Computed values

r2SCAN+U gives NiV2O6 (space group C2/c) a ρ_calc of 3.61 g/cc and a ΔE vs. competing phases of 1 meV/atom. DFT (r2SCAN) predicts that a neutral N-site vacancy in Pa2N3F (space group P4_2/mcm) has a change in net magnetic moment per vacancy of 0.00 μ_B. r2SCAN+rVV10 predicts that La4Ni2GaSi3BrF (space group R3m) has a shear modulus G of 31 GPa and an E-modulus of 81 GPa. DFT-PBEsol gives Ag2Cd2AlV3O12 (space group Cc) a ρ_calc of 5.41 g/cc and a ΔE vs. competing phases of 32 meV/atom. DFT (r2SCAN) gives Mg5Ag9 (space group Pmma) a magnetic moment of 0.00 μB per atom. DFT (r2SCAN) predicts that a dilute S solute in AgAu2 (space group Immm) has an enthalpy of solution of S substituting for Au of 0.96 eV, a ΔH_sol(S on Au site) at saturation of 1.24 eV, a relaxation volume of S on the Au site of 2.1 Å³ and a binding energy between a vacancy and substitutional sulfur on the gold site of 0.37 eV. r2SCAN+U gives CuAu2V3O12 (space group C2/c) a magnetic moment of 0.00 μB per atom. a fit to the RPA's screening (on r2SCAN's bands) predicts that LaNb3O6 (space group P6_322) has an inverse range of the dielectric screening of 1.37 Å⁻¹. r2SCAN+U predicts that Mg2VO4 (space group I41/amd) has a calculated Eg^dir of 0.72 eV. r2SCAN+rVV10 gives CsTi3Bi3 (space group C2/m) (remark: the magnetic order is undecided) a largest local moment of 0.86 μ_B, a magnetisation μ0M of 0.00 T, a magnitude of the spin polarization at the Fermi level of 0.00 % and a ferromagnetic stabilization energy relative to the lowest competing magnetic order of -4 meV per magnetic atom. DFT (r2SCAN) predicts that KMoO3 (space group Cmmm) has a formation energy per atom of -2.09 eV per atom. a Pourbaix diagram (r2SCAN, with tabulated energies of ions and oxides) predicts that K7NaSn8O12 (space group R3) (pH: 7) has an energy above the Pourbaix hull at pH = 7 and E = 1.23 V of 1.17 eV per atom, a proportion of atoms other than O and H forming aqueous or gaseous species at 1.23 V and pH 7 of 50 % and a PBR based on oxygen-containing solid products (pH 7, 1.23 V) of 0.5. a hydrogen-like model (on r2SCAN+rVV10's band mass) predicts that H at an interstitial site in TaO2F (space group Imma) (remark: a hydrogen-like estimate) has an interstitial H donor level below the CBM (HSE06) of 0.01 eV and a HSE06 trap depth of the deepest defect level, relative to the nearest band edge of 0.01 eV. DFT (r2SCAN) gives Cu9Al (space group Pbcm) a calculated band gap Eg of 0.00 eV. hybrid DFT (HSE06) predicts that MgAl2SiN4 (space group Pmn2_1) has a calculated Eg^dir of 5.81 eV. DFT (r2SCAN) gives the (31-2) surface of Hf3Zr2N4 (space group C2/m) an electron work function of 2.69 eV.